First-principles data

* GeHf3O8 (C2), neutral O vacancy (site 2 of 4), 24-atom cell, from the pure elements: PBEsol E_form 6.31 eV
* CdSe, (10-10) film, about 11 Å thick: LDA electron affinity 4.75 eV
* MoWS3Se (P3m1), neutral Se-on-Mo antisite (Se_Mo), 24-atom supercell, elemental reference states: LDA (remark: doubtful: it includes the strain energy of another functional's geometry) E_form 5.84 eV
* MgCuAl4O8 (F-43m), neutral Al vacancy, 28-atom cell, from the pure elements: MACE-MPA-0 (machine-learned potential) E_form 10.66 eV
* Ga5InP2As4 (P3m1), Ge incorporated on the Ga sublattice (Ge_Ga) (site 5 of 5), site fraction 1/15: PBE (remark: doubtful) net spin magnetization integrated over the cell 0.284 Bohr magnetons, maximum site-projected spin moment 0.038 Bohr magnetons
* CsH2PO4 (P21/m), Si substituting for P, 1 in 4: PBE unit-cell parameter a 5.043 Å, b-axis lattice constant 6.462 Å, unit-cell parameter c 8.171 Å, mean dopant-site bond length (CN = 4) 1.641 Å, volume change per atom 4.967 %
* Pt5Pd3Se8 (P1): PET-OMat-S (machine-learned potential) ΔHf -0.32 eV atom⁻¹
* HfSn2SiO8 (Pmmm): PBEsol calculated density 7.034 g/cm^3, average nearest-neighbor distance ⟨dNN⟩ 1.958 Å, unit-cell parameter a 3.086 Å, b-axis lattice constant 6.580 Å, unit-cell parameter c 6.651 Å, mean nearest-neighbour (NN) distance of tin for a coordination number of 6 2.067 Å
* α-WP2: MACE-MPA-0 (machine-learned potential) atomic volume 14.9 Å3/atom; vs observed: volume 14.60 Å³/atom (diffraction)
* fcc Ir (Fm-3m), (110) surface, film 16.3 angstroms in thickness: PBEsol+SOC (remark: doubtful: it includes the strain energy of another functional's geometry) surface energy per unit area 3.15 J/m2
* AlCuAg (Imm2), (010) surface, film 6.3 angstroms in thickness: r²SCAN E_vac − EF 4.15 eV
* rhombohedral NbLiO3 (R3c), (11-20) surface, film 10.3 angstroms in thickness: PBE calculated energy band gap 3.06 eV; vs observed: bulk NbLiO3 (trigonal, R3c): band gap 4.2 eV (single crystal)
* GaTlSeTe (P4/mbm), (100) surface, film 4.2 angstroms in thickness: PW91 ionization potential (IP) 5.32 eV
* Fe2Mn (Fmmm), (001) surface, film 5.9 angstroms in thickness: PBE E_vac − EF 4.59 eV
* 1T-PdTe2, Cl incorporated on the Te sublattice (Cl_Te), +0.8% biaxial strain in the (0001) plane, 1/18 doping: PBEsol unit-cell parameter a 4.072 Å, unit-cell parameter c 5.006 Å, volume change per atom 0.002 %
* CdAu2NaGe2 (Imm2), (100) surface, film 8.6 angstroms in thickness: PBE average nearest-neighbor distance ⟨dNN⟩ 2.707 Å, film thickness t from the outermost nuclear positions 6.774 Å, minimum atomic pair distance r_min 2.548 Å
* Pb4S3Se (R-3m), (10-10) surface, film 3.7 angstroms in thickness: revPBE ionization potential (IP) 4.31 eV
* AlInAsSb (R3m), (11-20) surface, film 4.3 angstroms in thickness: PBE+D3 ionization potential (IP) 4.97 eV
* K2S3 (Cmc21), (100) surface, film 3.6 angstroms in thickness: PBEsol electron affinity 2.90 eV
* TiHfN2 (C2/m), (010) surface, film 9.3 angstroms in thickness: PBEsol average nearest-neighbor distance ⟨dNN⟩ 2.081 Å, film thickness t from the outermost nuclear positions 7.619 Å, minimum atomic pair distance r_min 2.003 Å
* Os2Sc (P63/mmc), Zr incorporated on the Sc sublattice (Zr_Sc), with 25% zirconium: r²SCAN unit-cell parameter a 5.174 Å, unit-cell parameter c 8.593 Å, mean dopant-site bond length (CN = 16) 3.085 Å, volume change per atom 0.318 %
* AlGaInAs3 (P3m1): PBE unit-cell parameter a 4.165 Å, unit-cell parameter c 10.22 Å
* BiSbTe3 (R3m), nanosheet, 3 monolayers: LDA direction-averaged hole mass mh (harmonic mean) 0.447 m₀
* In4TeSe2S (P3m1), Br substituting for S, 1 in 4: PBE+D3(BJ) (remark: doubtful) net spin magnetization integrated over the cell 0.110 Bohr magnetons, maximum site-projected spin moment 0.006 Bohr magnetons
* Hf2ZrS3Se3, neutral Zr-on-Hf antisite (next to 2 S and 4 Se) in a sheet, 27-atom cell: PBEsol electron affinity 5.16 eV
* CdZr3 (Pm-3m), (111) surface, film 10.1 angstroms in thickness: PBEsol E_vac − EF 4.11 eV
* TaWS4 (P-6m2), neutral F interstitial, 24-atom cell, from the pure elements: PET-MAD-S 1.6 (machine-learned potential) (remark: doubtful: it includes the strain energy of another functional's geometry) E_form -0.24 eV
* Mg3SSe2 (P3m1), (11-20) surface, film 8.3 angstroms in thickness: rSCAN electron affinity 3.12 eV
* Cd3Se2Te (P3m1), Sb substituting for Te, 1 in 4: PBE unit-cell parameter a 4.451 Å, unit-cell parameter c 11.12 Å, mean dopant-site bond length (CN = 4) 2.801 Å, volume change per atom -0.265 %
* wurtzite ZnO (P63mc), (10-10) surface, 11.4 Å film: PBEsol+D3(BJ) ionization potential (IP) 5.90 eV; vs observed: ionisation energy 7.82 eV ((10-10) face)
* ZnCd3S2Se2 (R3m), (11-20) surface, film 10.3 angstroms in thickness: PBEsol electron affinity 4.32 eV
* InI (Cmcm): LDA ΔHf -0.69 eV atom⁻¹; vs observed: formation enthalpy -27.8 kcal/mol (298 K)